DFT results

r2SCAN+rVV10 run on SnAl4Sb2Se in I-42m finished: net magnetic moment = 0.00 μB/atom
r2SCAN+U run on Li4Fe3Ti3Sn2O16 in Cm finished: net magnetic moment = 0.00 μB/atom
r2SCAN+rVV10 run on Nb2Se in P4/nmm finished: net magnetic moment = 0.00 μB/atom
r²SCAN run on Ni2MnIn in Fm-3m finished: net magnetic moment = 1.21 μB/atom; vs experimental value: saturation moment per atom = 1.028 μB (5 K, SQUID magnetometry)
r²SCAN run on HfTi2Sn in Cmcm finished: net magnetic moment = 0.00 μB/atom
r²SCAN run on Gd2CN3Br in Cmmm (remark: the magnetic order is undecided) finished: net magnetic moment = 0.00 μB/atom
r2SCAN+rVV10 run on In2Ag2Se3S in C2 finished: net magnetic moment = 0.00 μB/atom
HSE run on Bi3Ca5O in I4/mcm finished: net magnetic moment = 0.00 μB/atom
HSE run on Na2SnCl6 in Pnnm finished: net magnetic moment = 0.00 μB/atom
HSE run on AgZn2InS4 in I-4 finished: net magnetic moment = 0.00 μB/atom
r2SCAN+rVV10 run on InSbSe in P-3m1 finished: net magnetic moment = 0.00 μB/atom
HSE run on defect chalcopyrite zinc gallium telluride finished: net magnetic moment = 0.00 μB/atom